First-principles data

compound; symmetry; case; functional; remark; result; expt.
Cs3IO5; P4/nmm; -; r²SCANh; without LO-TO splitting; top optical phonon 803 cm⁻¹; -
ZrGe (zirconium monogermanide); P213; -; r2SCAN; -; volume 19.6 Å³ per atom; -
Y2Ti3O9; Pnma; -; r²SCAN+rVV10; -; "shear modulus 102 GPa; Young's modulus 260 GPa"; -
CuPt-ordered AlAs2Ga; R3m; -; r²SCAN+rVV10; -; "density 4.52 g/cm³; energy above competing phases 3 meV/atom; cohesive energy 3.75 eV/atom"; -
monoclinic palladium diselenide; -; -; HSE06; -; calculated band gap 0.90 eV; PdSe2 (layered pentagonal, Pbca): band gap 0.49 eV (300 K, photoconductor spectral response)
Cd2TeO5; C2/c; (11-2) surface; r2SCAN; perhaps lowered by a distortion; surface energy 0.81 J/m²; -
Fe3InSi2; P6/mmm; (30-31) surface; r2SCAN; -; work function 4.36 eV; -
O3-NaScO2; R-3m; temperature: 300, bands: hse06, carriers: electrons, doping: 19; perturbation theory (r²SCAN); -; electronic permittivity, as AMSET was given it 3.6; -
Ba4GaO; P21/m; -; rev-vdW-DF2; -; net moment 0.00 μB per atom; -
C2FY4; Imma; (110) slab; r2SCAN; -; surface energy 1.02 J/m²; -
Cu3SSe2TaTe; Cm; -; r²SCAN+rVV10; -; bulk modulus 43 GPa; -
NaInCl3; R3; (0001) surface; r2SCAN; -; surface energy 0.11 J/m²; -
L21 Fe2GaTi; -; -; Meep, on r²SCAN; -; "wire-grid extinction ratio at 365 nm 33.1 dB; wire-grid transmittance at 365 nm 66 %"; -
GeIrNb; Pnma; -; PBEsol; -; net moment 0.00 μB per atom; -
Ge2H4Mg3O9; P31m; -; r2SCAN; -; bulk modulus 57 GPa; -
orthorhombic Ca3Mn2O7; Cmc21; -; Boltzmann equation in r²SCAN+U; without scattering by spins; "ratio of the best direction's lattice thermal conductivity to the worst's at 300 K by the Boltzmann equation in r2SCAN+U 1.19; lattice thermal conductivity in its worst direction at 300 K by the Boltzmann equation in r2SCAN+U 4.24 W/(m K); mean lattice thermal conductivity in r2SCAN+U at 300 K 4.71 W/(m K)"; -
Ca4Al2Si2O11; C2; -; Boltzmann equation in r²SCAN+rVV10; -; "share of the lattice thermal conductivity that is tunnelling between modes at 300 K by the Boltzmann equation in r2SCAN 24.26 %; ratio of the best direction's lattice thermal conductivity to the worst's at 300 K by the Boltzmann equation in r2SCAN 1.21; lattice thermal conductivity in its worst direction at 300 K by the Boltzmann equation in r2SCAN 3.35 W/(m K); mean width of the phonons, as a share of their frequency, at 300 K by the Boltzmann equation in r2SCAN 2.72 %; mean lattice thermal conductivity in r2SCAN with dispersion forces at 300 K 3.7 W/(m K)"; -
Mg2Se3TeZn2; C2; -; HSEsol; -; volume 25.5 Å³ per atom; -
G-phase Co16Ge7Ta6; -; -; r2SCAN; -; energy of formation -0.21 eV per atom; -
Ga2SnTe; I-42d; -; HSE06; -; calculated least direct gap 0.69 eV; -
Ca4Ti3O10; Pbca; (010) surface; r2SCAN; -; surface energy 1.06 J/m²; -
AgN2P; I-42d; (100) slab; r²SCAN+rVV10; -; ionization potential 5.56 eV; -
La2Ni2In; P4/mbm; -; r2SCAN; -; calculated band gap 0.00 eV; band gap 0 eV (tetragonal Mo2FeB2 type, metallic, no gap)
AlBCu2S4; I-4; -; HSE06; -; net moment 0.00 μB per atom; -
LiNb2O5; P1; -; r²SCANh; -; static permittivity 27.2; -
Cu2S2SiTe2Zn; C2; -; Boltzmann equation in r²SCAN; -; "share of the lattice thermal conductivity that is tunnelling between modes at 300 K by the Boltzmann equation in r2SCAN 1.32 %; ratio of the best direction's lattice thermal conductivity to the worst's at 300 K by the Boltzmann equation in r2SCAN 1.05; lattice thermal conductivity in its worst direction at 300 K by the Boltzmann equation in r2SCAN 5.79 W/(m K); mean width of the phonons, as a share of their frequency, at 300 K by the Boltzmann equation in r2SCAN 2.41 %; mean lattice thermal conductivity in r2SCAN at 300 K 5.93 W/(m K)"; -
diamond-cubic germanium; -; -; r²SCAN with the gap of HSE06, with independent particles; -; "film's extinction coefficient k at 193 nm 3.02; film's refractive index n at 193 nm 1.13"; -
BaCu2O3; Cmmm; -; r²SCAN+U; -; net moment 0.00 μB per atom; -
Ba2Sr2CaTi5O15; Pm; -; r2SCAN; -; "lattice thermal conductivity along a at 300 K by the Boltzmann equation in r2SCAN 2.92 W/(m K); lattice thermal conductivity along b at 300 K by the Boltzmann equation in r2SCAN 4.00 W/(m K); lattice thermal conductivity along c at 300 K by the Boltzmann equation in r2SCAN 2.15 W/(m K); free path beyond which half of the heat is carried at 300 K by the Boltzmann equation in r2SCAN 1.5 nm; mean lattice thermal conductivity with one isotope of each element at 300 K by the Boltzmann equation in r2SCAN 3.04 W/(m K); share of the heat-carrying phonons' scattering that is by four-phonon collisions at 300 K by the Boltzmann equation in r2SCAN 14.6 %"; -
Al3Hf3Ti2; P63/mcm; (10-10) slab; r2SCAN; -; surface energy 2.03 J/m²; -
NaNbN2; R-3m; -; r2SCAN; -; bulk modulus 143 GPa; -
AgInMg2S4; I-42m; -; HSE06; -; net moment 0.00 μB per atom; -